Calculated properties

At the SCAN level, Au2InGaS4 [I-42m] (remark: doubtful: it includes the strain energy of another functional's geometry) shows a formation energy of -0.4 eV/atom. According to MACE-MPA-0 (machine-learned potential), cadmium aluminate [P-42m] has a formation energy of -2.5 eV/atom. As measured, CdAl2O4 (Fd-3m) has a formation enthalpy of -1917 kJ/mol (298 K, Kubaschewski's thermochemical tables). According to BLYP, ZnCdO4 [P21/c] has a formation energy of -0.7 eV/atom. At the optB88-vdW level, Zr6InSi [P-6m2] (remark: doubtful: it includes the strain energy of another functional's geometry) shows a formation energy of -0.3 eV/atom. At the AM05 level, RuIrCo4 [C2/m] (remark: doubtful: it includes the strain energy of another functional's geometry) shows a formation energy of 0.5 eV/atom. According to RPA@r²SCAN, GaB2NSb2 [P3m1] has a formation energy of 0.1 eV/atom. According to DFT-PBEsol, Pd5In2 [Cccm] has a formation energy of -0.4 eV/atom. According to DFT-PBEsol, Mn16PbGe [C2/m] has a formation energy of 0.1 eV/atom. According to SevenNet-l3i5+D3(BJ) (machine-learned potential), Li2ZnGeS4 [Ama2] has a formation energy of -1.0 eV/atom. At the DFT-r2SCAN level, Pb5SnS5Te [P3m1] shows a formation energy of -0.5 eV/atom. At the PET-OMat-S (machine-learned potential) level, VFe5 [Cmmm] shows a formation energy of -0.1 eV/atom. According to PET-OMat-S (machine-learned potential), Hf3ZrC2S2 [P-3m1] has a formation energy of -1.4 eV/atom.